Ni3GeSi2 in Pm, uniaxial strain ∥ [001]: -2%
functional: DFT-r2SCAN
remark: doubtful: the k-mesh, or the interpolation on it, may be too coarse
strain energy per atom: 0.989 meV/atom
stress along the uniaxial loading direction (positive for tension): 0.185 GPa

InGa3As4 in R3m
functional: DFT-PBE
formation energy per atom: -0.30 eV atom⁻¹

CdHgZnSe3 in Imm2
functional: WC
volume per atom: 26.4 Å3/atom

SnGe in P63mc, uniaxial strain ∥ [11-20]: -1.6%
functional: DFT (LDA)
volume per atom: 27.0 Å3/atom

AlB3N4 in Imm2
functional: PBE+D3(BJ)
lattice parameter a: 2.638 angstrom
b-axis lattice constant: 13.25 angstrom
c-axis lattice parameter: 4.705 angstrom
ρ: 2.330 g/cm³
⟨d_NN⟩: 1.499 angstrom
minimum first-shell coordination distance d_min of Al: 1.661 angstrom

sodium hydroxide in P4/nmm
functional: r²SCAN+D4
volume per atom: 10.1 Å3/atom
measured: NaOH (P21/m): volume 10.98 Å³/atom (diffraction)

LaYAl2O6 in P4/mmm
functional: DFT-PBE
calculated direct gap E_g,dir: 3.451 eV

InAlP2 in P-4m2, uniaxial strain ∥ [001]: -2%
functional: DFT-PBEsol
remark: without LO-TO splitting
top zone-centre optical mode: 417 cm-1

Sc2AlGaN4 in Pmmm
functional: DFT-r2SCAN
lowest Γ-point phonon frequency excluding acoustic modes (imaginary reported as negative): 24.10 cm-1

Hf5NbN6 in P-3m1
functional: MACE-MPA-0 (machine-learned potential)
stiffness matrix element C44: 149.9 GPa
Poisson's ratio (Voigt–Reuss–Hill average): 0.308
v_L (polycrystal): 5.900 km/s
polycrystalline shear wave velocity: 3.109 km/s
Debye temperature derived from elastic moduli: 457.8 K

wurtzite SiGe, biaxial ε_∥ = +3%, (0001) plane
functional: DFT-r2SCAN
volume per atom: 22.6 Å3/atom

HfPtSi in F-43m
functional: DFT-r2SCAN
calculated direct gap E_g,dir: 2.432 eV

chromium vanadate in Pmn21
functional: DFT-PBEsol
volume per atom: 10.4 Å3/atom
measured: CrVO4 (Cmcm): volume 11.38 Å³/atom (diffraction)

Mg2TlGaI8 in Cmmm
functional: SevenNet-0 (machine-learned potential)
remark: doubtful: it relaxed to a cell whose proportions differ from the given one's by over 8%
volume per atom: 40.7 Å3/atom

WMoCuAl5 in P4/mmm, (001) plane strained biaxially by +1.6%, remaining dimensions unchanged
functional: DFT-PBE
remark: doubtful
density of states N(E) averaged over approximately E_F ± 0.2 eV: 0.137 states/eV per atom
average in-plane stress (tensile positive): 5.748 GPa

TiGePTe2, sheet, -1% biaxial strain in its plane
functional: DFT-PBEsol
remark: without LO-TO splitting
top zone-centre optical mode: 300 cm-1

Zr2TiSiO8 in Cmmm
functional: DFT-r2SCAN
remark: doubtful: it includes the strain energy of another functional's geometry
formation energy per atom: -3.26 eV atom⁻¹

hydrogen in Cmmm, +2.25% shear, axes [010] and [100]
functional: r²SCAN+D3(BJ)
remark: doubtful
calculated bandgap energy: 8.98 eV
measured: unstrained H2 (P63/mmc): band gap 14.5 eV (vacuum-ultraviolet absorption)

Ni8GeSi7 in Pm, +4.5% uniaxial strain along [100], other dimensions held
functional: DFT-PBE
density of states N(E) averaged over approximately E_F ± 0.4 eV: 0.306 states/eV per atom
stress along the uniaxial loading direction (positive for tension): 10.01 GPa

Sr3CaHF7 in Amm2
functional: DFT-PBEsol
electron band mass: 1.66 mₑ

LiCdPO4 in Pnma, uniaxial strain ∥ [100]: -2.25%
functional: DFT-PBEsol
strain energy per atom: 1.627 meV/atom
stress along the uniaxial loading direction (positive for tension): -1.786 GPa

LaNi2Si3 in P6/mmm, (0001) plane strained biaxially by +2.4%, remaining dimensions unchanged
functional: DFT-PBE
density of states N(E) averaged over approximately E_F ± 0.2 eV: 0.482 states/eV per atom

ZrTiO4 in P-4m2
functional: DFT-PBEsol
ρ: 5.403 g/cm³
⟨d_NN⟩: 1.986 angstrom
lattice parameter a: 3.483 angstrom
c-axis lattice parameter: 5.147 angstrom
⟨d⟩ from the Zr site to its 4 NNs: 2.015 angstrom
measured: ZrTiO4 (orthorhombic, Pbcn): density 5.15 g/cm³ (theoretical density from unit cell)

CdHgSeTe in Pmm2, +5.4% shear, axes [001] and [010]
functional: DFT (LDA)
strain energy per atom: 5.683 meV/atom
tangential stress: 1.113 GPa

silica in Ima2
functional: revPBE+D3
remark: doubtful: it relaxed to a cell whose proportions differ from the given one's by over 8%
volume per atom: 16.7 Å3/atom
measured: SiO2 (P3221): volume 13.03 Å³/atom (diffraction)

HfTa2C3 in P21/m
functional: DFT-PBE
remark: doubtful: it includes the strain energy of another functional's geometry
formation energy per atom: -0.80 eV atom⁻¹

MnFe2PdNi8 in P4mm
functional: WC
density of states N(E) averaged over approximately E_F ± 0.4 eV: 0.839 states/eV per atom
spin polarisation in the vicinity of the Fermi level: -43.00 %
maximum local spin moment: 3.262 μ_B

ZrTa in P-3m1
functional: DFT-PBE
remark: without LO-TO splitting
top zone-centre optical mode: 180 cm-1

Mo2SSe2Te in P3m1, biaxial ε_∥ = +0.75%, (0001) plane
functional: HSE06@PBE
calculated direct gap E_g,dir: 1.920 eV

GeSi2 in Cm, uniaxial strain ∥ [010]: +1.6%
functional: DFT-PBE
lattice parameter a: 10.90 angstrom
b-axis lattice constant: 3.991 angstrom
c-axis lattice parameter: 12.96 angstrom
ρ: 3.035 g/cm³
⟨d_NN⟩: 2.383 angstrom
minimum first-shell coordination distance d_min of Ge: 2.424 angstrom

NbVN2 in Pmm2, biaxial ε_∥ = +1.6%, (001) plane
functional: SevenNet-l3i5 (machine-learned potential)
lowest Γ-point phonon frequency excluding acoustic modes (imaginary reported as negative): -101.5 cm-1

TiNbGe4 in F222
functional: DFT (LDA)
density of states N(E) averaged over approximately E_F ± 0.2 eV: 0.347 states/eV per atom